crystal; space group; system; lab value; theory; remark; calculated band gap [eV]
delafossite PdCoO2; R-3m; +2.4% shear deformation between [11-20] and [0001]; unstrained PdCoO2 (delafossite, R-3m): band gap 0 eV (metallic, no gap); revTPSS; -; 0.00
InGaZnO4 (indium gallium zinc oxide); R3m; -1% [0001] uniaxial strain; unstrained InGaZnO4 (R-3m): band gap 3.5 eV (single crystal); hybrid DFT (HSE06); -; 3.05
Ruddlesden-Popper dibarium stannate; -; ε_biax = +1.6% in the (001) plane; -; optB88-vdW; -; 2.15
B3 beryllium monosulfide; -; -; band gap 5.5 eV; hybrid DFT (HSE06); -; 4.06
CeFeGe3; I4mm; at 2.5 gigapascals; CeFeGe3 (BaNiSn3 type, I4mm) at ambient pressure: band gap 0 eV (a metal, no gap); DFT (LDA); -; 0.00
Pb3MgSe2Te2; R3m; -; -; hybrid DFT (HSE06); -; 0.88
Hf2SiO; P63/mmc; ε_biax = +1.5% in the (0001) plane; -; DFT-PBEsol; -; 0.00
SrBaTi2N4; P4mm; -; -; DD-RSH-CAM; -; 1.99
ordered Rb0.5K0.5Cl; R-3m; -; -; WC; -; 4.93
SrO2 (strontium dioxide); Immm; -2% [100] uniaxial strain; -; hybrid DFT (HSE06); -; 4.17
MgCd3S4; P3m1; +3% uniaxial strain along [0001], other dimensions held; -; SCAN+rVV10; -; 1.74
ScAuGe; F-43m; on the lattice of ScAuSn; -; DFT-PBEsol; doubtful: the gap is so narrow that the bands may be crossed or inverted; 0.10
CsKCaBrI3; Imm2; in the CsRbCaBrI3 lattice; -; DFT (r2SCAN); -; 4.38
Sb2As2TeSe5; Cm; -; -; HSE06+D3(BJ); -; 0.62
NbIr3; Pm-3m; +3% uniaxial strain along [110]; -; hybrid DFT (HSE06); -; 0.00
LuWO4; P2/c; ε_biax = +2.4% in the (010) plane; -; r²SCAN+D3(BJ); -; 0.00
GeSi3O8; C2/m; on the lattice of SnSi3O8; -; hybrid DFT (HSE06); -; 4.85
CsKBe2Br6; Cm; (100) plane strained biaxially by +1.5%, remaining dimensions unchanged; -; DFT (r2SCAN); -; 5.04
Rb2CdF2Br2; I4/mmm; -; -; DFT (r2SCAN); -; 3.87
AgTlGeF6; P312; -; -; DFT-PBEsol; -; 2.93
BaAl2S4 (barium aluminum sulfide); I422; -; BaAl2S4 (cubic, Pa-3): band gap 4.1 eV; DFT (LDA); -; 3.57
wurtzite BeO; P63mc; +2% uniaxial strain along [11-20]; unstrained BeO (P63mc): band gap 10.6 eV; hybrid DFT (HSE06); -; 9.35
ZnTe (zinc telluride); P6422; +6.75% shear deformation between [0001] and [1-100]; unstrained ZnTe (F-43m): band gap 2.26 eV; HLE17; -; 0.85
Mo6IrPt; Pm-3; -; -; r²SCAN-L; -; 0.00